| Formula | Symmetry | Method | Average volume per atom [Å^3/atom] | expt. |
|---|---|---|---|---|
| SrYNO | P4/mmm | PBEsol | 15.5 | - |
| Bi₂P₂Te₄IBr₃ | Cm | PET-OMat-S+D3(BJ) (machine-learned potential) | 31.3 | - |
| Ta8Ge3C | P422 | MACE-MPA-0 (machine-learned potential) | 16.0 | - |
| Cs₂ThBr₃Cl₂I | Fmm2 | MACE-MPA-0 (machine-learned potential) | 43.9 | - |
| K₂B₂ZrO₆ | R-3m | PBEsol | 12.8 | volume 12.83 Å³/atom (diffraction) |
| Lu₂In₃Ga₃N₈ | P3m1 | PET-MAD-S 1.6 (machine-learned potential) | 14.2 | - |
| CoAl3 | P63/mmc | PET-OMat-S (machine-learned potential) | 14.1 | - |
| Rb4OBrI | I4mm | r2SCAN | 38.5 | - |
| Na₂LiIrBr₆ | P-3m1 | PET-OMat-S (machine-learned potential) | 31.1 | - |
| Ta₄Re | R-3m | r²SCAN+rVV10 | 17.0 | - |
| silicon phosphide (SiP) | P-3m1 | PET-OMat-S+D3(BJ) (machine-learned potential) | 19.3 | SiP (Cmc21): volume 20.64 Å³/atom (293 K, diffraction) |
| Li₂In₂S₃Se | C2 | PET-OMat-S+D3(BJ) (machine-learned potential) | 22.9 | - |